Computed values

Calculations on FeTe [#12] with r2SCAN+rVV10 yield a formation energy from the elements of -0.1 eV atom⁻¹.
Calculations on CmHf2Ta2C5 [C2/m] with r²SCAN yield a volume of 13 Å³/atom.
Calculations on CsCoO$_2$ [#62] with r2SCAN+U yield a theoretical density of 5.08 g/cc and a formation energy ΔE$_{cp}$ relative to the most competing phases of 27 meV per atom.
With GGA-PBE, we obtain for Cr$_3$MnB$_4$ [#25] a formation energy from the elements of -0.5 eV atom⁻¹.
Calculations on TlCuMnF$_6$ [#15] with r²SCAN yield a calculated direct band gap of 0.89 eV.
Experiment gives CaAg (Cmcm) a formation enthalpy of -56 kJ/mol (alpha-TlI type, solution calorimetry). With r²SCAN, we obtain for CaAg [#63] a formation energy from the elements of -0.3 eV atom⁻¹.
With DD-RSH-CAM, we obtain for LiAlSiS$_4$ [#82] a calculated bandgap difference (lowest direct − fundamental, DD-RSH-CAM) of 0.18 eV.
With r²SCAN, we obtain for YTa2Ni9 [R-3m] a volume of 13 Å³/atom.